First-principles data

Q: What does PBEsol give for a neutral Br-site vacancy (4-fold site) in Na<sub>3</sub>Tl<sub>2</sub>Br<sub>5</sub> (C2/m, monoclinic) (30-atom supercell)?
A: The calculated widest gap near the Fermi level is 2.357 eV and the calculated gap between filled and empty levels is 0.217 eV.

Experiment gives ZnSe (F-43m) a band gap of 2.58 eV (298 K, direct).
Q: What does GW (G0W0@r2SCAN) give for ZnSe?
A: The calculated widest gap near the Fermi level is 2.409 eV and the calculated gap between filled and empty levels is 2.409 eV.

Task: estimate the HSE06 result for Al<sub>2</sub>GeSe (I-42d, tetragonal).
Answer: calculated widest gap near the Fermi level 1.829 eV and calculated gap between filled and empty levels 1.829 eV

Task: estimate the PBEsol result for Sb substituting for Te in CsRbTe (P4/nmm) (1 in 8).
Answer: calculated widest gap near the Fermi level 1.222 eV and calculated gap between filled and empty levels 0.000 eV

Q: What does HSE06 give for BiRuF<sub>6</sub> (R-3, rhombohedral) (remark: doubtful: it relaxed to a cell whose proportions differ from the given one's by over 8%)?
A: The calculated widest gap near the Fermi level is 2.580 eV, the calculated gap between filled and empty levels is 2.580 eV and the largest spin moment on one atom is 0.746 μB.

Q: What does HISS+SOC give for Ca on the Ba site in Ba<sub>2</sub>Nb<sub>2</sub>O<sub>7</sub> (C2/m, monoclinic) (1 of 6 replaced)?
A: The calculated widest gap near the Fermi level is 6.500 eV and the calculated gap between filled and empty levels is 6.500 eV.

As measured, AgAlO2 (Pna21) has a band gap of 2.83 eV.
Task: estimate the HSE06 result for 2H-AgAlO<sub>2</sub>.
Answer: calculated widest gap near the Fermi level 2.836 eV and calculated gap between filled and empty levels 2.836 eV

Task: estimate the HSE06 result for Pb3SSeTe (P21/m).
Answer: calculated widest gap near the Fermi level 1.302 eV and calculated gap between filled and empty levels 1.302 eV

Task: estimate the HISS result for SrCuBi (P6<sub>3</sub>/mmc, hexagonal).
Answer: calculated widest gap near the Fermi level 0.518 eV and calculated gap between filled and empty levels 0.518 eV

Task: estimate the r2SCAN+SOC result for Ce on the W site in tetragonal BaWO<sub>4</sub> (1 of 4 replaced).
Answer: calculated widest gap near the Fermi level 2.166 eV and calculated gap between filled and empty levels 0.323 eV

Task: estimate the HSE06 result for a neutral Ba-site vacancy in BaMgLa<sub>2</sub>O<sub>5</sub> (Immm, orthorhombic) (45-atom supercell).
Answer: calculated widest gap near the Fermi level 3.938 eV, net spin moment of the cell 2 μB and largest spin moment on one atom 0.160 μB

Q: What does r2SCAN50 give for HfSnS2Se2 (P-3m1)?
A: The calculated widest gap near the Fermi level is 3.134 eV and the calculated gap between filled and empty levels is 3.134 eV.